Crystal & Symmetry & System & Theory & Remark & Volume [Å³/atom] & measured \\
\hline
Zn2SCl2 & P-3m1 & - & optB88-vdW & - & 19.6 & - \\
PbHgS2 & Pmn21 & at 1 GPa & hybrid DFT (HSE06) & - & 27.7 & - \\
antiperovskite Ca$_3$NBi & - & - & PET-OMAD-S (machine-learned potential) & - & 22.7 & volume 23.36 Å³/atom (diffraction) \\
KNaZn$_2$As$_2$ & P$\bar{3}$m1 & - & PET-OMAD-S+D3(BJ) (machine-learned potential) & - & 21.9 & - \\
Mg$_2$Cd$_2$ZnSe$_5$ & I$\bar{4}$m2 & - & DFT-PBEsol & - & 26.1 & - \\
Cu$_2$GeSSe$_2$ & Cmc2$_1$ & (010) plane strained biaxially by -1.2% & vdW-DF-C09 & - & 20.6 & - \\
Ga$_3$NAs$_2$ & I$\bar{4}$m2 & (001) plane strained biaxially by +1.5% & DFT (LDA) & - & 18.3 & - \\
In$_3$GaPSb$_3$ & R3m & - & DFT (r2SCAN) & - & 31.2 & - \\
Lu2Hf2O7 & C2/m & - & hybrid DFT (HSE06) & - & 15.8 & - \\
NaCl-type ScS & - & -0.75% [001] uniaxial strain & optB86b-vdW & - & 17.3 & unstrained ScS (Fm-3m): volume 17.23 Å³/atom (diffraction) \\
Al$_3$N$_2$P & P3m1 & - & DFT (r2SCAN) & - & 13.3 & - \\
LiInTe$_2$ & P$\bar{3}$m1 & P = 2 GPa & hybrid DFT (HSE06) & - & 25.6 & - \\
ordered PbGe$_{0.5}$Sn$_{0.5}$ & Pmm2 & - & DFT (LDA) & - & 32.2 & - \\
La$_3$ScO & Pm$\bar{3}$m & - & DFT (r2SCAN) & - & 27.0 & - \\
NaRhS$_2$ & P$\bar{3}$m1 & - & DFT-PBEsol & - & 17.5 & - \\
ordered Sn$_{0.5}$Si$_{2.5}$As$_4$ & Pm & - & PET-MAD-S 1.6 (machine-learned potential) & - & 24.2 & - \\
ZnCdAl$_4$O$_8$ & C2/m & - & DFT-PBEsol & - & 10.0 & - \\
CsZnAlF$_6$ & P312 & - & SevenNet-l3i5 (machine-learned potential) & - & 17.7 & - \\
LaAuGa$_2$Al$_4$ & P4/mmm & - & r²SCAN+SOC & - & 19.3 & - \\
Sc$_2$S$_2$Se & R$\bar{3}$m & - & vdW-DF-cx & - & 22.0 & - \\
SrCdBiF & P4/nmm & +1% [110] uniaxial strain & hybrid DFT (HSE06) & - & 24.9 & - \\
Ga$_3$AlN$_2$Sb$_2$ & R3m & - & SevenNet-0 (machine-learned potential) & doubtful: it relaxed to a cell whose proportions differ from the given one's by over 8% & 18.0 & - \\
ordered Mg$_{0.5}$Zn$_{0.5}$S & P$\bar{4}$m2 & (001) plane strained biaxially by -1% & OFR2 & - & 20.6 & - \\
ordered Cd$_{0.25}$Zn$_{0.75}$Se & P$\bar{4}$m2 & (110) plane strained biaxially by +0.75% & hybrid DFT (HSE06) & - & 24.7 & - \\
GeSc$_2$STe$_3$ & R3m & (0001) plane strained biaxially by -0.5% & rVV10 & - & 26.9 & - \\
Ti2PdNiZn2In2 & P-4m2 & - & hybrid DFT (HSE06) & - & 15.8 & - \\
BaMg$_2$AuAg & Fmm2 & - & r²SCAN+SOC & - & 25.7 & - \\
AuCoP & P4/nmm & - & DFT (LDA) & - & 13.3 & - \\
L21 ZrPd$_2$Sn & - & - & LAK & - & 19.0 & - \\
BaBi$_2$O$_4$ & C2/m & P = 1.5 GPa & r²SCAN+D3(BJ) & - & 18.1 & - \\
In$_2$AlBSb$_4$ & Amm2 & - & DFT (r2SCAN) & - & 29.1 & - \\
TiMoGe$_2$Si$_2$ & C2 & - & HSEsol & - & 14.1 & - \\